Computed values

Calculations on PtTe5 (P2/m) (+1.12% shear strain between [010] and [100]) with PET-OMat-S (machine-learned potential) yield a lowest ω_opt(Γ) (< 0 if imaginary) of 41.50 cm^-1. Calculations on B1 InN (-1.5% uniaxial strain along [110]) with MS-B86bl yield an average volume per atom of 13 Å³ per atom. In experiments on unstrained InN (P63mc), the volume is 15.39 Å³/atom (diffraction). With r2SCAN, we obtain for SnGaAgS4 (I-4, tetragonal) a static relative permittivity of 9. With HSE06, we obtain for NiRuMoW (Pmmm, orthorhombic) a ΔHf of 0.0 eV atom⁻¹. Calculations on AlCl3 (R-3) with rVV10 yield a lowest ω_opt(Γ) (< 0 if imaginary) of 114.3 cm^-1. With PBEsol, we obtain for AgKSe (P4/nmm, tetragonal) (remark: without LO-TO splitting) a top zone-centre optical mode of 149 cm^-1. Calculations on LaEu3Fe4C4 (I4mm) with PBEsol yield a N(E) within ~0.4 eV of EF of 1.726 states/eV per atom, a spin polarization ratio near the Fermi energy of 51.02 %, a G_VRH of 37.06 GPa, a VRH-averaged elastic modulus E of 92.34 GPa, a single-crystal elastic constant C11 of 210.4 GPa and a single-crystal elastic constant C12 of 10.37 GPa. Calculations on 4H-SnS2 (+1.12% shear strain between [1-100] and [0001]) with r2SCAN+rVV10 yield a ΔE vs. the undeformed cell of 0.090 meV/atom and a shear stress component of 0.110 GPa. Calculations on hexagonal ZnTe (P63mc, hexagonal) (+2% biaxial strain in the (11-20) plane) with r2SCAN yield an average volume per atom of 29 Å³ per atom. Measurements on unstrained ZnTe (P63mc) find a volume of 27.59 Å³/atom (diffraction). Calculations on pyrochlore Sc2Si2O7 (-1% biaxial strain in the (111) plane) with HSE06 yield a calculated lowest direct bandgap of 5.730 eV. With MS2, we obtain for Mg2NaCsAsP (Imm2, orthorhombic) (remark: doubtful: it includes the strain energy of another functional's geometry) a ΔHf of -0.7 eV atom⁻¹. With r2SCAN, we obtain for InLu2 (P63/mmc, hexagonal) (on the lattice of Y2In) (remark: without LO-TO splitting) a top zone-centre optical mode of 124 cm^-1. Calculations on B5As2P3 (R3m, rhombohedral) with r2SCAN+D3(BJ)-ATM yield a hole conductivity effective mass (directional harmonic mean) of 0.260 m_0. With N12, we obtain for Cd3BeSe4 (I-42m, tetragonal) a calculated lowest direct bandgap of 1.111 eV. Calculations on Ti3S2Te4 (P3m1, trigonal) (at 6 GPa) with rVV10 yield a lowest ω_opt(Γ) (< 0 if imaginary) of 33.96 cm^-1. With r2SCAN+D3(BJ), we obtain for MgTe (R-3m, rhombohedral) (+1% uniaxial strain along [11-20]) a lowest ω_opt(Γ) (< 0 if imaginary) of 63.13 cm^-1.